Computed values

Calculations on tetragonal CdSb2 (space group I4122, tetragonal) (+1.5% biaxial strain in the (110) plane) with DFT-r2SCAN yield an energy relative to the unstrained structure of 3.429 meV atom⁻¹ and an avg. in-plane stress (+ = tension) of 1.104 GPa. Calculations on Ga2Al2BP5 (space group R3m) (on the lattice of Ga2Al2BAs5) with DFT-PBEsol yield a lowest zone-center optical phonon frequency (negative if imaginary) of 60.33 cm-1. Calculations on Bi2In2S (space group R-3m) with HISS yield an average volume per atom of 27 Å^3/atom. Calculations on monoclinic ZnCdTe2 (space group Cm, monoclinic) with mTASK yield a theoretical band-gap energy of 2.2 eV. Calculations on Mg3NiO4 (space group Pm-3m) with DFT-HSE06 yield an average volume per atom of 9 Å^3/atom. With BEEF-vdW, we obtain for monoclinic CuAl6 (space group C2/m, monoclinic) a D(E) averaged from about 0.2 eV below to about 0.2 eV above EF of 0.389 states/eV per atom. Calculations on tetragonal SrAgSCl (space group P4/nmm, tetragonal) (-1.2% uniaxial strain along [001]) with DFT-PBEsol yield a lowest zone-center optical phonon frequency (negative if imaginary) of 41.53 cm-1. Calculations on Ag2Cu5 (space group I4/mmm) with DFT-HSE06 yield a D(E) averaged from about 0.2 eV below to about 0.2 eV above EF of 0.233 states/eV per atom. Calculations on rhombohedral BaBi2Al2O7 (space group R32, rhombohedral) (-0.75% biaxial strain in the (0001) plane) with DFT-r2SCAN yield a lowest zone-center optical phonon frequency (negative if imaginary) of 34.03 cm-1. With PBEsol+DMFT, we obtain for orthorhombic AuPd (space group Pmmn, orthorhombic) a largest paramagnetic-state d-shell local moment at long times of 0.041 μB, a max. d-shell μ_inst of 0.642 μB and a ratio of the quasiparticle effective mass to the band mass of 1.067. Calculations on hexagonal Ta4AuSiC2 (space group P-6m2, hexagonal) with DFT-PBEsol yield an average volume per atom of 14 Å^3/atom. With DFT-r2SCAN, we obtain for orthorhombic SnPb3C2Ge2 (space group Pmm2, orthorhombic) a D(E) averaged from about 0.2 eV below to about 0.2 eV above EF of 0.253 states/eV per atom. In experiments on LiNaSO4 (P31c), the volume is 11.83 Å³/atom (296 K, diffraction). With PBEsol+D3, we obtain for tetragonal LiNaSO4 (space group I-4, tetragonal) an average volume per atom of 13 Å^3/atom. Calculations on tetragonal La6Zn4AlGa (space group I4/mmm, tetragonal) with DFT-PBEsol yield a D(E) averaged from about 0.4 eV below to about 0.4 eV above EF of 0.886 states/eV per atom, a G_Hill of 26.40 GPa, an isotropic Young's modulus in the Voigt–Reuss–Hill (VRH) scheme of 67.91 GPa, a Γ-point frequency of the computational cell's topmost phonon branch of 216.1 cm-1, an E_mix (ref. La3Zn2Ga and La3Zn2Al, both P4/mmm) of 2.037 meV atom⁻¹ and a Hill-averaged Poisson ratio of 0.286. With SevenNet-l3i5 (machine-learned potential), we obtain for Nb5Mo3 (space group P4/mmm) (+1% biaxial strain in the (100) plane) (remark: without LO-TO splitting) a maximum zone-center phonon frequency (no LO-TO splitting) of 188 cm-1. Calculations on rhombohedral TiCrC2 (space group R3m, rhombohedral) (on the lattice of TiMoC2) with SevenNet-0 (machine-learned potential) (remark: without LO-TO splitting) yield a maximum zone-center phonon frequency (no LO-TO splitting) of 665 cm-1.